Simulation summary

revTPSS predicts that NiMo in Pmma has a calculated band gap of 0.00 eV. DFT (r2SCAN) predicts that Pd3Ru3Ge2Si in Amm2 has an energy of formation of -0.26 eV/atom. HISS gives Zr3GeO8 in I-42m ([001]–[110] shear strain: +1.5%) a calculated band gap of 6.61 eV. TM gives Ga3In2N5 in I-4m2 a calculated band gap of 0.43 eV. Experiment gives Ga3In2N5 (alloy, P63mc) a band gap of 2.05 eV (film, optical transmission). DFT-LDA gives Ga4PSb3 in R3m a calculated band gap of 0.00 eV. DFT (r2SCAN) gives CrGe in P213 (+1.5% biaxial strain in the (001) plane) a volume of 14.2 Å³/atom. PBEsol+D3 predicts that MgRbAs3O6 in R3 has a volume of 17.4 Å³/atom. RPA@PBEsol predicts that L12 GaFe3 in Pm-3m (remark: doubtful: it includes the strain energy of another functional's geometry) has an energy of formation of -0.20 eV/atom. r2SCAN+D3(BJ)-ATM gives SrBaCl4 in R-3m an energy of formation of -2.96 eV/atom. DFT (r2SCAN) gives NbTl2FrS4 in I-42m (uniaxial strain ε = +0.8% along [110]) a static permittivity of 16.2. HSE12 gives WLuSr2O6 in C2/m ([100]–[010] shear strain: +2.25%) a density of states within about 0.2 eV of the Fermi level of 0.233 states/eV per atom, an energy relative to the unstrained cell of 2.241 meV/atom and a shear stress of 1.051 GPa. DFT (r2SCAN) predicts that Mg3LiKO4 in Cm has a lowest optical phonon at the zone centre (negative if imaginary) of 114.2 cm⁻¹.